1. Pt$_5$ZnAl$_2$ [Cmmm]: r²SCAN volume per atom 14 Å³/atom
2. RaAg$_2$BiSb [P4/nmm]: r²SCAN+rVV10 volume per atom 29 Å³/atom
3. InAsTe3 [Cmc21]: r²SCAN+rVV10 volume per atom 30 Å³/atom
4. LaP$_3$O$_9$ [C222$_1$]: r²SCAN+rVV10 volume per atom 14 Å³/atom [experimental value: volume = 13.90 Å³/atom (diffraction)]
5. wurtzite CdS [P6$_3$mc]: HSE volume per atom 26 Å³/atom [experimental value: volume = 25.12 Å³/atom (diffraction)]
6. Dy$_3$CoGe$_3$ [C2/m]: r²SCAN volume per atom 20 Å³/atom
7. MnRh$_5$ [Cmmm]: r²SCAN volume per atom 14 Å³/atom
8. KNdW$_2$O$_8$ [C2/m]: r²SCAN volume per atom 14 Å³/atom [experimental value: volume = 13.91 Å³/atom (diffraction)]
9. Hg$_4$TeSe$_3$ [Pmm2]: HSE06+D3 volume per atom 29 Å³/atom
10. Zr$_3$Al$_2$ [P4/mbm]: r²SCAN volume per atom 21 Å³/atom
11. Li$_4$Cr$_3$Ti$_3$Nb$_2$O$_{16}$ [Cm]: r²SCAN+U volume per atom 10 Å³/atom
12. CoPd$_2$Pt$_2$ [I4/mmm]: r²SCAN volume per atom 14 Å³/atom
13. VSi$_2$O$_6$ [C2/c]: HSE volume per atom 11 Å³/atom
14. VSi [Pnma]: r²SCAN volume per atom 13 Å³/atom
15. Ba$_3$ScSb$_3$ [P2$_1$/c]: r²SCAN+rVV10 volume per atom 41 Å³/atom
16. ZrRhGe [Pnma]: r²SCAN volume per atom 17 Å³/atom
17. Y$_3$SnN$_2$ [P6$_3$/mmc]: r²SCAN volume per atom 19 Å³/atom
18. Ga$_3$AlN$_4$ [Pmn2$_1$]: r²SCAN volume per atom 11 Å³/atom
19. V$_7$Ge [Pm-3]: GGA-PBEsol volume per atom 13 Å³/atom
20. TlV4O8 [Cm]: HSE volume per atom 11 Å³/atom
21. bixbyite Y$_2$O$_3$: r²SCAN+rVV10 volume per atom 15 Å³/atom [experimental value: volume = 15.07 Å³/atom (298 K, diffraction)]
22. AgCu3Ga4Se8 [P1]: r²SCAN+rVV10 volume per atom 22 Å³/atom
23. Sr2GaMoO6 [I4/m]: r²SCAN+U volume per atom 12 Å³/atom
24. Ti$_3$Ga$_3$Al$_2$ [Pmmm]: r²SCAN volume per atom 16 Å³/atom